Calculated properties

Crystal & Space group & Case & Theory & Remark & Result & lab value \\
\hline
Sn$_{3}$Sb$_{2}$Te$_{3}$ & P4/mmm, tetragonal & - & DFT (r2SCAN) & - & width of the hyperbolic range of photon energy 0.00 eV; chroma C* 1; lightness L* 89; redness a* 0.00; yellowness b* -1; least plasma energy over polarisations 1.76 eV & - \\
Ca2SnH2 & I4/mmm & - & DFT (r2SCAN) & - & volume 19.0 Å³/atom & - \\
KAsS2 & Cc & - & r²SCAN+rVV10 & - & density 2.68 g/cm³; cohesive energy 3.28 eV/atom & - \\
BaPd$_{2}$Cd$_{2}$ & I4/mmm, tetragonal & - & DFT (r2SCAN) & - & mean absorption of a small sphere in water from 700 to 1350 nm 6.8 μm² per μm³; mean absorption of a small sphere in water from 400 to 700 nm 23.2 μm² per μm³ & - \\
β-Cu2HgI4 & I-42m & - & r²SCAN+rVV10 & - & density 6.18 g/cm³; energy above competing phases 5 meV/atom; cohesive energy 2.36 eV/atom & density = 6.009 g/cm³ \\
YThS2 & R-3m & - & DFT (PBEsol) & - & net magnetic moment 0.00 μB/atom & - \\
BaSrNp$_{2}$N$_{6}$ & I222, orthorhombic & - & DFT (r2SCAN) & - & electronic permittivity 11.88; lowest optical vibration 39 cm⁻¹; highest vibration at Γ, with the longitudinal shift 850 cm⁻¹; frequency of Sr in step with its own copies 98 cm⁻¹ & - \\
MgP & Fm-3m, cubic & - & DFT (r2SCAN) & - & density 2.44 g/cm³; energy above competing phases 430 meV/atom; cohesive energy 2.84 eV/atom; states at Fermi level 0.73 per eV per atom & - \\
Rb$_{4}$UO$_{5}$ & I4, tetragonal & temperature: 300 & Boltzmann equation in PET-OMat, on a structure that the potential relaxed and DFT didn't & - & mean lattice thermal conductivity at 300 K by the Boltzmann equation in a learned potential 1.59 W/(m K); lattice thermal conductivity in its best direction at 300 K by the Boltzmann equation in a learned potential 1.75 W/(m K); lattice thermal conductivity in its worst direction at 300 K by the Boltzmann equation in a learned potential 1.26 W/(m K); ratio of the best direction's lattice thermal conductivity to the worst's at 300 K by the Boltzmann equation in a learned potential 1.40; mean lattice thermal conductivity with one isotope of each element at 300 K by the Boltzmann equation in a learned potential 1.59 W/(m K); mean width of the phonons, as a share of their frequency, at 300 K by the Boltzmann equation in a learned potential 5.4 % & - \\
clinopyroxene NaInGe$_{2}$O$_{6}$ & - & - & hybrid DFT (HSE06) & - & calculated least direct gap 4.60 eV; density 4.95 g/cm³; energy above competing phases -16 meV/atom & - \\
K$_{2}$AgAsCl$_{6}$ & Fm-3m, cubic & - & hybrid DFT (HSE06) & - & net magnetic moment 0.00 μB/atom & - \\
BaPd$_{2}$Al$_{2}$ & I4/mmm, tetragonal & - & DFT (PBEsol) & - & phonon-limited resistivity at 300 K along the best direction 11.97 μΩ cm; ratio of the highest to the lowest resistivity by direction 2.86; phonon-limited resistivity at 77 K by Ziman's formula 2.97 μΩ cm; rise of the phonon-limited resistivity with temperature at 300 K 0.35 % per K; Drude lifetime of the electrons at 300 K 11.7 fs; plasma energy in PBEsol 5.24 eV & - \\
NaBeH$_{3}$ & Immm, orthorhombic & - & hybrid DFT (HSE06) & - & net magnetic moment 0.00 μB/atom & - \\
BaZnOS & Cmcm, orthorhombic & - & hybrid DFT (HSE06) & - & calculated band gap 3.38 eV & optical gap = 3.9 eV (give or take 0.3, at an unstated temperature, by diffuse-reflectance spectroscopy) \\
PdInGaTe$_{3}$ & P3m1, trigonal & - & r²SCAN with the coupling to phonons & - & Sommerfeld coefficient γ in r2SCAN 13.41 mJ/(mol K²) & - \\
CdTeO$_{4}$ & P2/c, monoclinic & - & hybrid DFT (HSE06) & - & formation energy -1.02 eV/atom & - \\
Y$_{2}$Ru$_{2}$I & R-3m, rhombohedral & - & DFT (r2SCAN) & the magnetic order is undecided & largest atomic moment 0.61 μB; magnetisation 0.11 T; size of the spin polarisation at Fermi level 8 %; lead of parallel spins over the best other order 0.0 meV per magnetic atom & - \\
K$_{2}$Ge$_{2}$Si$_{2}$O$_{7}$ & P-3m1, trigonal & - & r²SCAN+rVV10 & - & calculated band gap 3.81 eV & - \\
Ba$_{3}$Pd$_{2}$Bi$_{2}$S & P6$_{3}$/mmc, hexagonal & - & PBEsol, from the Fermi surface & - & mean plasma frequency 3.34 eV & - \\
K$_{3}$Nb$_{2}$O$_{6}$ & I4/mmm, tetragonal & - & DFT (r2SCAN) & - & largest atomic moment 0.05 μB; magnetisation 0.04 T; size of the spin polarisation at Fermi level 61 % & - \\
AgTmS2 & I41md & - & r²SCAN+rVV10 & - & density 6.76 g/cm³; energy above competing phases 14 meV/atom & - \\
PtCd4 & Im-3m & - & DFT (r2SCAN) & - & formation energy -0.26 eV/atom & - \\
β-Ag$_{2}$HgI$_{4}$ & - & - & HSE06 with spin-orbit coupling & - & calculated band gap 1.93 eV & Ag2HgI4 (I-4): band gap = 2.45 eV (nanostructure, diffuse reflectance) \\
BaBe2(PO4)2 & P-3 & - & DFT (r2SCAN) & - & static dielectric constant 8.2 & - \\
Mn2AlH & I-4m2 & - & DFT (r2SCAN) & - & root-mean-square Fermi velocity 2.65 10⁵ m/s; excess of the majority spin's squared plasma frequency over the minority's 0.0 eV² & - \\
RbCuSe & Cmcm, orthorhombic & - & hybrid DFT (HSE06) & - & formation energy -0.80 eV/atom & - \\
Ca$_{2}$PN$_{3}$ & Cmc2$_{1}$, orthorhombic & - & DFT (r2SCAN) & - & calculated band gap 2.71 eV & - \\
C15 Laves phase BaRh$_{2}$ & - & - & DFT (r2SCAN) & - & net magnetic moment 0.17 μB/atom & - \\
Zr5TiTe2 & C2 & - & DFT (r2SCAN) & - & spin polarisation of the current, negative for the minority spin 0.0 %; lowest plasma frequency of any direction 1.15 eV; highest plasma frequency of any direction 1.62 eV; resistivity times mean free path 40.8 10⁻¹⁶ Ω m²; resistivity times mean free path, along the best axis 32.1 10⁻¹⁶ Ω m²; resistivity times mean free path, along the worst axis 54.6 10⁻¹⁶ Ω m² & - \\
RbGaCr$_{2}$O$_{8}$ & C2/m, monoclinic & - & DFT (r2SCAN) & - & formation energy -1.97 eV/atom & - \\
BiSbS2I2 & P21/m & - & r²SCAN+rVV10 & - & volume 30.6 Å³/atom & - \\
KScSe$_{2}$ & R-3m, rhombohedral & - & evGW0 & - & calculated band gap 3.31 eV & - \\